First-principles data

a learned potential, harmonic, on a structure that the potential relaxed and DFT didn't predicts that Na₄SrFe₃P₄O₁₆ (space group P2₁/c) has a MLIP-predicted lowest ω_opt(Γ) (< 0 if imaginary) of 31 1/cm, a highest zone-centre mode wavenumber from an ML force field neglecting LO/TO splitting of 1182 1/cm, a MLIP-predicted frequency of the softest cell-doubling mode (negative for an unstable mode) of 17 1/cm, a largest imaginary phonon frequency from a machine-learning potential (given as negative, 0 if none) of 0 1/cm, a phonon ω_max (MLIP) of 1187 1/cm and a ⟨ω_ph⟩ (ML potential) of 429 1/cm.
a learned potential, harmonic, on a structure that the potential relaxed and DFT didn't predicts that Na₂CuTiO₄ (space group C2/m) has a MLIP-predicted lowest ω_opt(Γ) (< 0 if imaginary) of -137 1/cm, a highest zone-centre mode wavenumber from an ML force field neglecting LO/TO splitting of 643 1/cm, a MLIP-predicted frequency of the softest cell-doubling mode (negative for an unstable mode) of -133 1/cm, a largest imaginary phonon frequency from a machine-learning potential (given as negative, 0 if none) of -137 1/cm and a phonon ω_max (MLIP) of 717 1/cm.
a learned potential, harmonic, on a structure that the potential relaxed and DFT didn't gives NaLi₇Be₄F₁₆ (space group Pm) (element: Li) a MLIP-predicted lowest ω_opt(Γ) (< 0 if imaginary) of 40 1/cm, a highest zone-centre mode wavenumber from an ML force field neglecting LO/TO splitting of 951 1/cm, a MLIP-predicted frequency of the softest cell-doubling mode (negative for an unstable mode) of 20 1/cm, a largest imaginary phonon frequency from a machine-learning potential (given as negative, 0 if none) of 0 1/cm, a phonon ω_max (MLIP) of 984 1/cm and a ⟨ω_ph⟩ (ML potential) of 375 1/cm.
a learned potential, harmonic, on a structure that the potential relaxed and DFT didn't gives SrMn(CO₃)₂ (space group R-3c) a MLIP-predicted lowest ω_opt(Γ) (< 0 if imaginary) of 54 1/cm, a highest zone-centre mode wavenumber from an ML force field neglecting LO/TO splitting of 1452 1/cm, a MLIP-predicted frequency of the softest cell-doubling mode (negative for an unstable mode) of -20 1/cm, a largest imaginary phonon frequency from a machine-learning potential (given as negative, 0 if none) of -20 1/cm and a phonon ω_max (MLIP) of 1553 1/cm.
a learned potential, harmonic, on a structure that the potential relaxed and DFT didn't predicts that Re3NiSi4 (space group R3) has a MLIP-predicted lowest ω_opt(Γ) (< 0 if imaginary) of 120 1/cm, a highest zone-centre mode wavenumber from an ML force field neglecting LO/TO splitting of 461 1/cm, a MLIP-predicted frequency of the softest cell-doubling mode (negative for an unstable mode) of 86 1/cm, a largest imaginary phonon frequency from a machine-learning potential (given as negative, 0 if none) of 0 1/cm, a phonon ω_max (MLIP) of 476 1/cm and a ⟨ω_ph⟩ (ML potential) of 246 1/cm.
a learned potential, harmonic, on a structure that the potential relaxed and DFT didn't gives CrNbO4 (space group I41md) a MLIP-predicted lowest ω_opt(Γ) (< 0 if imaginary) of 104 1/cm, a highest zone-centre mode wavenumber from an ML force field neglecting LO/TO splitting of 847 1/cm, a MLIP-predicted frequency of the softest cell-doubling mode (negative for an unstable mode) of 53 1/cm, a largest imaginary phonon frequency from a machine-learning potential (given as negative, 0 if none) of 0 1/cm, a phonon ω_max (MLIP) of 847 1/cm and a ⟨ω_ph⟩ (ML potential) of 400 1/cm.
a learned potential, harmonic, on a structure that the potential relaxed and DFT didn't predicts that magnesium tungsten oxide (space group P-1) has a MLIP-predicted lowest ω_opt(Γ) (< 0 if imaginary) of 88 1/cm, a highest zone-centre mode wavenumber from an ML force field neglecting LO/TO splitting of 976 1/cm, a MLIP-predicted frequency of the softest cell-doubling mode (negative for an unstable mode) of 47 1/cm, a largest imaginary phonon frequency from a machine-learning potential (given as negative, 0 if none) of 0 1/cm, a phonon ω_max (MLIP) of 1054 1/cm and a ⟨ω_ph⟩ (ML potential) of 411 1/cm. In the lab, MgWO4 (wolframite, P2/c) shows a highest zone-centre phonon of 916.8 cm⁻¹ (single crystal, Raman scattering).
a learned potential, harmonic, on a structure that the potential relaxed and DFT didn't gives Hf3Ni2Si3 (space group Cmcm) a MLIP-predicted lowest ω_opt(Γ) (< 0 if imaginary) of 73 1/cm, a highest zone-centre mode wavenumber from an ML force field neglecting LO/TO splitting of 410 1/cm, a MLIP-predicted frequency of the softest cell-doubling mode (negative for an unstable mode) of 41 1/cm, a largest imaginary phonon frequency from a machine-learning potential (given as negative, 0 if none) of 0 1/cm, a phonon ω_max (MLIP) of 416 1/cm and a ⟨ω_ph⟩ (ML potential) of 222 1/cm.
a learned potential, harmonic, on a structure that the potential relaxed and DFT didn't gives cupric chloride (space group Pbam) a MLIP-predicted lowest ω_opt(Γ) (< 0 if imaginary) of 5 1/cm, a highest zone-centre mode wavenumber from an ML force field neglecting LO/TO splitting of 347 1/cm, a MLIP-predicted frequency of the softest cell-doubling mode (negative for an unstable mode) of 3 1/cm and a phonon ω_max (MLIP) of 348 1/cm.